## CuRu4V2Ge (space group P4/mmm)
DFT (r2SCAN) results
atomic volume: 13.1 Å^3/atom

## SmHfZr4GeNbO16 (space group P1)
DFT (r2SCAN) results
atomic volume: 11.5 Å^3/atom

## tetragonal BaO2 (space group I4/mmm)
DFT (r2SCAN) results
atomic volume: 16.6 Å^3/atom
experimental value: volume = 16.52 Å³/atom (diffraction)

## wurtzite AlAs (space group P63mc)
r2SCANh results
atomic volume: 22.8 Å^3/atom
experimental value: AlAs (F-43m): volume = 22.67 Å³/atom (diffraction)

## Al2Li15N2 (space group P3m1)
DFT (PBEsol) results
atomic volume: 18.1 Å^3/atom

## FeCsF6 (space group R-3)
r2SCAN+U results
atomic volume: 16.6 Å^3/atom

## ordered Ga0.25Al0.75P (space group P3m1)
r2SCAN+rVV10 results
atomic volume: 20.4 Å^3/atom

## SiAsTe (space group Pnna)
HSE06+D3 results
atomic volume: 25.9 Å^3/atom

## ScMgB4 (space group Cmmm)
DFT (r2SCAN) results
atomic volume: 9.9 Å^3/atom

## Ge4MoO11 (space group P-1)
DFT (r2SCAN) results
atomic volume: 9.8 Å^3/atom

## Mg6Ga2N (space group P4/mbm), no spin
DFT (r2SCAN) results
atomic volume: 17.4 Å^3/atom

## tungsten(IV) selenide (space group P-6m2)
HSE06+D3 results
atomic volume: 19.0 Å^3/atom
experimental value: WSe2 (P63/mmc): volume = 20.15 Å³/atom (diffraction)

## NiMgPr2O6 (space group R-3)
DFT (r2SCAN) results
atomic volume: 11.2 Å^3/atom

## Bi2Nb11 (space group I4/mmm)
DFT (PBEsol) results
atomic volume: 19.4 Å^3/atom

## AlTbB4 (space group Pbam)
DFT (r2SCAN) results
atomic volume: 10.2 Å^3/atom

## TlPaO3 (space group Pm-3m)
DFT (r2SCAN) results
atomic volume: 16.8 Å^3/atom

## ZrSn7O16 (space group P2/m)
hybrid DFT (HSE06) results
atomic volume: 12.1 Å^3/atom

## Bi3TeSe6 (space group P21/m)
r2SCAN+rVV10 results
atomic volume: 30.3 Å^3/atom

## Hg2Mg2Te3I2 (space group I-4m2)
rev-vdW-DF2 results
atomic volume: 37.1 Å^3/atom

## Bi4Sm3 (space group P4/nmm)
r2SCAN+rVV10 results
atomic volume: 31.9 Å^3/atom

## CuBe4 (space group P21/m)
DFT (r2SCAN) results
atomic volume: 8.6 Å^3/atom

## Sr3BP3 (space group P63/m)
hybrid DFT (HSE06) results
atomic volume: 27.2 Å^3/atom

## ThBiNSe2 (space group P4/nmm)
hybrid DFT (HSE06) results
atomic volume: 25.0 Å^3/atom

## Nb8NiPTe8 (space group P422)
r2SCAN+rVV10 results
atomic volume: 29.3 Å^3/atom